Calculated properties

DFT (r2SCAN) run on monoclinic CdMgZnTe3 in Cm, #8 finished: max. Γ phonon freq. (computed cell) = 258.9 cm^-1, ΔE_mix vs. Imm2 CdZn2Te3 and Imm2 CdMg2Te3 = 6.828 meV atom⁻¹
DFT (r2SCAN) run on tetragonal Cd4BiTeSBr in I-4m2, #119 finished: cell volume per atom = 26.3 Å^3/atom
DFT (r2SCAN) run on tetragonal BaMg2ZnGa in I4mm, #107 finished: formation energy from the elements = -0.27 eV atom⁻¹
hybrid DFT (HSE06) run on tetragonal Ba3STe2 in I4/mmm, #139 finished: computed E_g^dir = 2.415 eV, directional harmonic mean hole mass ⟨1/m_h*⟩⁻¹ = 0.406 m0
hybrid DFT (HSE06) run on Ir2CoNi in C2/m, +1.5% uniaxial strain along [100] finished: computed energy gap = 0.00 eV
DFT-PBEsol run on Nb in Im-3m finished: cell volume per atom = 17.5 Å^3/atom; vs experiment: volume = 18.07 Å³/atom (diffraction)
MACE-MPA-0 (machine-learned potential) run on cubic Mg6ZrO8 in Fm-3m, #225 finished: wavenumber of the lowest-lying optical phonon at the Brillouin zone centre (negative if imaginary) = 120.4 cm^-1
DFT (r2SCAN) run on Sr2HfS4 in Pbam, +1% uniaxial strain along [010] finished: wavenumber of the lowest-lying optical phonon at the Brillouin zone centre (negative if imaginary) = 21.69 cm^-1, one-third of the trace of the high-frequency dielectric tensor = 5.370, polarization-averaged long-wavelength refractive index = 2.317
optB88-vdW+SOC run on rhombohedral Zr2VFe3 in R-3m, #166 (remark: doubtful) finished: electronic DOS in a window of about ±0.2 eV centered on the Fermi energy = 1.155 states/eV per atom, largest local spin magnetic moment μ_spin = 1.429 μ_B, maximum on-site orbital magnetic moment (absolute value) = 0.052 μ_B
DFT-PBEsol run on rhombohedral ScHfP2 in R-3m, #166 finished: compression modulus = 127 GPa
B1WC run on SrZnO2 in Cmcm, on the lattice of BaZnO2 finished: computed energy gap = 2.89 eV; vs experiment: SrZnO2 (Pnma): band gap = 3.95 eV (nanostructure, optical absorption edge)
DFT (LDA) run on Na2YBiTe4 in P2/m finished: cell volume per atom = 30.4 Å^3/atom
DFT (r2SCAN) run on orthorhombic Al3B2As5 in Imm2, #44 finished: wavenumber of the lowest-lying optical phonon at the Brillouin zone centre (negative if imaginary) = 83.83 cm^-1, average lattice thermal conductivity at 300 K = 42.92 W/m-K, lattice thermal conductivity (κ_xx + κ_yy + κ_zz)/3 at 300 K with one isotope per element = 43.15 W/m-K
SCAN run on SiSe2 in Fdd2, on the lattice of GeSe2 finished: computed energy gap = 2.30 eV; vs experiment: unstrained SiSe2 (phase not stated): band gap = 2.4 eV
DFT-PBEsol run on rhombohedral In3Te in R-3m, #166 finished: electronic DOS in a window of about ±0.2 eV centered on the Fermi energy = 0.394 states/eV per atom, average electron speed at the Fermi level = 9.805 10⁵ m/s, unscreened plasma energy averaged over polarisation directions = 6.383 eV, intraband plasma frequency ω_p (E ∥ c) = 6.658 eV, (ρλ)_avg over directions = 13.10 10⁻¹⁶ Ω m², bulk resistivity × MFP, basal plane = 13.65 10⁻¹⁶ Ω m²
PBE0 run on Si5C3 in I-42m finished: computed E_g^dir = 1.587 eV
hybrid DFT (HSE06) run on tetragonal TiNbMoAl in P4mm, #99, +5.4% shear strain between [001] and [110] finished: electronic DOS in a window of about ±0.2 eV centered on the Fermi energy = 0.303 states/eV per atom, average electron speed at the Fermi level = 3.482 10⁵ m/s, strain-induced change in total energy = 11.90 meV atom⁻¹, shear stress τ = 4.385 GPa
DFT-PBEsol run on orthorhombic PbYAgS2Se in Cmcm, #63 finished: electron band mass = 0.46 m0
PBEsol+D3(BJ) run on orthorhombic CsBeBr2Cl in Cmc21, #36 finished: electron band mass = 0.37 m0
v2-sregTM run on hexagonal Zr2N2Se in P63/mmc, #194 finished: computed E_g^dir = 1.647 eV
DFT (LDA) run on tetragonal ScTi2Ga4 in I4/mmm, #139 (remark: doubtful: the average over energy may be far from the value at the Fermi level itself, and can even change the other way) finished: electronic DOS in a window of about ±0.2 eV centered on the Fermi energy = 0.794 states/eV per atom
DFT-PBEsol run on Ta3Te in Pm-3n finished: computed energy gap = 0.00 eV
hybrid DFT (HSE06) run on monoclinic TiMoS3Se in Cm, #8, on the lattice of TiZrS3Se finished: computed energy gap = 0.00 eV
DFT (r2SCAN) run on monoclinic CuHg2InTe4 in Cm, #8 finished: formation energy from the elements = -0.26 eV atom⁻¹